Calculated properties

1. orthorhombic ordered CsLiCd$_{0.5}$Hg$_{0.5}$Se$_2$ (No. 21): N12 speed of sound (longitudinal, polycrystalline) 2.718 km/s, shear sound speed (polycrystalline) 1.569 km/s, Debye temperature from elastic constants 169.8 K
2. tetragonal Cs$_2$SrMgBi$_2$ (No. 115): GGA-PBEsol (remark: doubtful) hole effective mass (harmonic mean over directions) 0.793 m₀
3. Pt2Ni5 (I4/mmm), (101) surface, 7.9 Å film: GGA-PBEsol work function φ 4.93 eV
4. orthorhombic calcium fluoride (CaF$_2$) (No. 62), barium incorporated on the calcium sublattice, 6.25% Ba: HISS computed largest gap near E$_F$ 10.88 eV, computed gap between the highest occupied and lowest unoccupied levels 10.88 eV [experimental value: undoped CaF2 (fluorite, Fm-3m): band gap 12.0 eV]
5. tetragonal YFeSi (No. 129): PBEsol+DMFT largest local d moment surviving at long times in the paramagnet 0.284 μ_B, maximum short-time (τ = 0) d-shell moment 1.690 μ_B, quasiparticle mass enhancement 1.253
6. tetragonal Pd$_{15}$AuIn$_4$ (No. 123), neutral gold-on-indium antisite defect (site 2 of 2), 40-atom cell, from the pure elements: SG4 (remark: doubtful: it includes the strain energy of another functional's geometry) defect formation energy 1.73 eV
7. tetragonal Sc$_2$RhPd (No. 123), (110)-oriented surface, 4.5 Å film: HSE06 (remark: doubtful: it includes the strain energy of another functional's geometry) surface energy 1.38 J m-2
8. cubic Ba$_2$RuH$_6$ (No. 225), neutral oxygen interstitial, 36-atom cell: r²SCAN computed largest gap near E$_F$ 2.119 eV, computed gap between the highest occupied and lowest unoccupied levels 2.119 eV
9. monoclinic Hf$_3$S$_2$SeTe$_3$ (No. 8), neutral vacancy on the hafnium sublattice (next to 3 S, 2 Se and 1 Te), 27-atom cell, from the pure elements: LDA (remark: doubtful: it includes the strain energy of another functional's geometry) defect formation energy 5.18 eV
10. monoclinic ordered Ta$_{0.5}$Nb$_{0.5}$Cl$_3$Br (No. 5): MACE-MPA-0+D3(BJ) (machine-learned potential) isotropic shear modulus μ (Hill approximation) 8.57 GPa, E$_{VRH}$ 21.26 GPa, highest Γ-point phonon frequency of the simulation cell 365.1 cm-1, mixing energy relative to NbCl$_3$Br and TaCl$_3$Br in the C2/m structure -3.491 meV atom⁻¹, VRH Poisson's ratio 0.240
11. Co (P6/mmm), (0001) surface, 3.2 Å film: PBEsol+SOC surface energy 2.72 J m-2 [experimental value: Co (phase not stated): mean surface energy 2.282 J/m² (high temperature, printed temperature unit doubtful)]
12. hexagonal CoIn (No. 191), (10$\bar{1}$0)-oriented surface, 10.4 Å film: GGA-PBEsol work function φ 4.35 eV
13. ZrMo2SiC4 (P3m1), (11-20) surface, 6.8 Å film: r²SCAN density of states within about 0.2 eV of the Fermi energy 0.354 states/eV per atom
14. tetragonal Ba$_2$SrNBi (No. 123), neutral vacancy on the strontium sublattice, 30-atom cell, from the pure elements: r²SCAN (remark: doubtful) defect formation energy 2.23 eV
15. BaSrMgIn (F-43m): GGA-PBEsol (remark: without LO-TO splitting) highest Γ-point phonon frequency 152 cm-1
16. Mn5Al8 (R3m), Cu substituting for Al (next to 8 Al and 4 Mn), 1 in 16: r²SCAN (remark: doubtful: the cells may be in different spin or electronic states, so their differences needn't come from the stated change) substitutional energy -0.39 eV
17. orthorhombic RbKPtTe$_2$ (No. 44): TM computed minimum direct energy gap 1.425 eV
18. monoclinic ordered Sn$_{0.25}$Ge$_{0.5}$Si$_{0.25}$Se$_2$ (No. 3): revPBE0 mean atomic volume 30.6 A^3/atom
19. Pb$_2$RuBiO$_6$, (001)-oriented slab, about 8 Å thick (on the ordered crystal's own axes), with Sr for the outermost Pb: r²SCAN magnetization M 0.30 μB per atom
20. monoclinic LaPt$_4$Al$_3$ (No. 12): SevenNet-0 (machine-learned potential) mean atomic volume 18.1 A^3/atom
21. orthorhombic WAlO$_4$ (No. 65), (010)-oriented surface, 13.3 Å film: SCAN+rVV10 (remark: doubtful) work function φ 5.25 eV
22. LaZn$_2$In, (001)-oriented slab, about 8 Å thick (on the ordered crystal's own axes): r²SCAN computed E$_{gap}$ 0.00 eV
23. orthorhombic tungsten diphosphide: PET-OMAD-S (machine-learned potential) mean atomic volume 14.5 A^3/atom [experimental value: volume 14.64 Å³/atom (diffraction)]
24. rhombohedral SnSb$_2$Te$_4$ (No. 166), hafnium incorporated on the tin sublattice, 1 in 4: r2SCAN+rVV10 (remark: doubtful) substitutional energy -0.23 eV
25. monoclinic Y$_5$Mo$_2$S$_{12}$ (No. 12): GGA-PBEsol mean atomic volume 22.0 A^3/atom
26. trigonal Zr$_2$S (No. 164): r2SCAN+SOC density of states within about 0.4 eV of the Fermi energy 0.431 states/eV per atom
27. BaAg2Al2 (I4/mmm): r²SCAN computed E$_{gap}$ 0.00 eV
28. monoclinic ordered In$_{0.25}$Ga$_{0.75}$P$_{0.5}$As$_{0.5}$ (No. 8): r²SCAN hole effective mass (harmonic mean over directions) 0.205 m₀, mixing energy relative to In$_2$PAs and Ga$_2$PAs in the Pmc21 structure 25.81 meV atom⁻¹
29. Sc4SiSe3 (I4/mmm), neutral Si vacancy, 32-atom cell, from the pure elements: GGA-PBEsol defect formation energy 2.28 eV
30. monoclinic LiPoO$_2$Br (No. 11), (010)-oriented surface, 8.2 Å film: HSE06 mean distance to the closest neighbouring atom 2.070 Å, height difference between the highest and lowest nuclei in the film 6.324 Å, min. internuclear distance 1.863 Å
31. AuCoO2 (R-3m), (11-20) surface, 4.3 Å film: LDA+U+SOC (remark: doubtful: it includes the strain energy of another functional's geometry) surface energy 1.76 J m-2
32. ScTiSnN (P63mc), neutral Ti vacancy, 32-atom cell: LDA density of states within about 0.4 eV of the Fermi energy 0.432 states/eV per atom